crystal & symmetry & case & theory & remark & result & observed \\
\hline
K5AuAsP & P6_3mc & - & GGA-PBEsol & - & density 3.179 g/cm³; average nearest-neighbor distance 2.939 Å; lattice parameter along the a axis 5.640 Å; c-axis length 18.89 Å; ⟨d_NN⟩ for As 2.507 Å; ⟨d_NN⟩ for P 2.364 Å & - \\
brookite (titania) & - & (010)-oriented surface, thickness t = 4.6 Å & GGA-PBE & - & ionization potential 8.07 eV & TiO2 (anatase, I41/amd): ionisation energy = 7.3 eV (valence band maximum relative to vacuum) \\
Ti4VCrC4 & C2/m & neutral Cr_Ti (site 1 of 2), 30-atom supercell & LDA & - & mean radial displacement of the defect's first coordination shell (positive outward) -0.048 Å; largest displacement of a host atom 0.055 Å & - \\
CdI2-type germanium(II) iodide & P-3m1 & 2D slab, number of layers: 4 & rSCAN & - & conduction-band effective mass 0.23 m_0 & - \\
CsOs2O6 & I4_1/amd & neutral V_Os, 36-atom cell, chemical potentials of the pure elements & GGA-PBEsol & doubtful & defect formation enthalpy ΔH_f 4.21 eV & - \\
LaAl2Ge2 (11-20) surface & P-3m1 & thickness t = 6.5 Å & vdW-DF-C09 & - & theoretical electronic band gap 0.00 eV & bulk LaAl2Ge2 (P-3m1): band gap = 0 eV (a metal, no gap) \\
Ba2NaAgCu2O4 & P-1 & - & GGA-PBE & doubtful & b-axis length 6.391 Å; c-axis length 6.793 Å & - \\
ZrSiC2 & R3m & Hf_Zr, on 1 of 7 sublattice sites & GGA-PBEsol & - & theoretical largest E_g near the Fermi energy 1.110 eV; theoretical HOMO-LUMO gap 1.110 eV & - \\
LuCu5 & I-4m2 & Zr_Lu, 1-in-4 doping, with -2% equibiaxial strain parallel to (001) & PET-MAD-S 1.6 (machine-learned potential) & - & substitution energy E_sub 0.20 eV & - \\
AgCrP2Se6 & C2 & 2D slab, 1-layer & GGA-PBE & - & hole eff. mass (directional harmonic avg.) 1.814 m_0; largest local magnetic moment (spin contribution) 3.107 μB & - \\
ordered Mg0.5Zn0.5Se & P3m1 & - & GGA-PBEsol & without LO-TO splitting & highest-frequency Γ mode without LO–TO splitting 292 cm-1 & - \\
beta-carborundum & - & Ga_Si, on 1 of 16 sublattice sites & LDA & - & theoretical largest E_g near the Fermi energy 1.422 eV; theoretical HOMO-LUMO gap 0.000 eV & undoped SiC (F-43m): band gap = 2.42 eV (2 K) \\